DFT results

| crystal | space group | system | theory | remark | result | expt. |
|---|---|---|---|---|---|---|
| Mg2ScSbO6 | R3 | neutral Sc vacancy, 40-atom cell | DFT (r2SCAN) | - | net spin moment of the cell 3 μB; largest spin moment on one atom 0.684 μB | - |
| CuNi2Co | R-3m, no. 166 | - | PBEsol+DMFT | - | largest lasting moment of a d shell in the paramagnet 1.011 μB; largest instantaneous moment of a d shell 1.672 μB; mass enhancement of the quasiparticles 2.370 | - |
| AlNiSc2 | P4/mmm, no. 123 | - | DFT (r2SCAN) | - | volume 17.5 Å³/atom | - |
| (110)-oriented Co2RuGeSi2 surface | P4mm, no. 99 | 8.1 Å film | hybrid DFT (HSE06) | - | net moment 0.27 μB/atom | - |
| HfTi3Ni4Si4 | P-43m | neutral Ni-on-Si antisite (site 2 of 2), 24-atom cell | vdW-DF-C09 | - | net spin moment of the cell 0.002 μB; largest spin moment on one atom 0.001 μB | - |
| SnCu2Pd2 | C2/m, no. 12 | - | WC | - | density of states within about 0.4 eV of the Fermi level 0.397 states/eV per atom | - |
| V2MgO2F8 | - | v(F)[0] (site 2 of 3) in a sheet, 26-atom cell | DFT-PBEsol | - | ionization energy 6.29 eV | - |
| RhMnBaP2 | I-4m2, no. 119 | - | MACE-MPA-0 (machine-learned potential) | - | energy of formation -0.89 eV/atom | - |
| alpha-Sn | Fd-3m | Na substituting for Sn, 1 in 32 | TM | doubtful: it includes the strain energy of another functional's geometry | substitution energy 1.46 eV | - |
| fergusonite YNbO4 | C2/c | Sr substituting for Nb, 1 in 4 | hybrid DFT (HSE06) | - | calculated widest gap near the Fermi level 2.243 eV; calculated gap between filled and empty levels 0.293 eV; net spin moment of the cell 3 μB; largest spin moment on one atom 0.636 μB | YNbO4 (C2/c): optical gap 4.4 eV (at an unstated temperature, from Tauc plots of transmittance, on a single crystal) |
| Rh6Mn2B | Fm-3m, no. 225 | V(B)[0], 36-atom cell, from the pure elements | DFT (r2SCAN) | - | defect formation energy 1.40 eV | - |
| HfTaN | P4/nmm | (100) surface, 6.5 Å film | hybrid DFT (HSE06) | - | calculated band gap 0.00 eV | - |
| Cu4Ti3Ge2 | P31m, no. 157 | Cu(Ti)[0], 27-atom cell, from the pure elements | DFT (r2SCAN) | - | defect formation energy 1.97 eV | - |
| Pd2CaSrP2 | Pmm2, no. 25 | - | hybrid DFT (HSE06) | - | calculated band gap 0.00 eV | - |
| Ga8NiCo3Ba4 | Cm, no. 8 | - | r2SCAN+rVV10 | doubtful: it includes the strain energy of another functional's geometry | energy of mixing from BaNiGa2 and BaCoGa2 in the Cmcm structure -0.335 meV/atom | - |
| BaZn2Bi2 | I4/mmm | (100) surface, 5.0 Å film | BLYP | - | work function 3.43 eV | - |
| Rb2VAs2 | Ibam | Ta substituting for V, 1 in 6 | DFT (r2SCAN) | - | substitution energy 0.09 eV | - |
| Ti4N | Pm-3m, no. 221 | Ti(i)[0], 35-atom cell, N-rich | DFT-PBEsol | - | defect formation energy 4.43 eV | - |
| V2TaZrGe2 | P4mm, no. 99 | Ti(Zr), 1 in 4 | DFT-PBEsol | - | substitution energy 0.32 eV | - |
| AlSiTe | R-3m, no. 166 | free-standing 2D crystal, 2 layers | EV93 | - | mean electron mass 0.39 m_e | - |
| (010)-oriented Sn2HfGeO8 surface | Cmmm, no. 65 | 10.0 Å film | hybrid DFT (HSE06) | - | electron affinity 5.22 eV | - |
| SrNbNO2 | I4cm | - | MACE-MPA-0+D3(BJ) (machine-learned potential) | - | energy of formation -2.39 eV/atom | - |
| MgScCu2 | P4/mmm | Zn substituting for Cu, 1 in 16 | DFT (r2SCAN) | - | lattice constant a 3.198 Å; lattice constant c 6.399 Å; mean distance from the doped site to its 8 nearest neighbours 2.809 Å; change in volume per atom 0.694 % | - |
| (11-20)-oriented Sn2SrTe3 surface | P-3m1, no. 164 | 4.5 Å film | hybrid DFT (HSE06) | - | surface energy 0.20 J/m2 | - |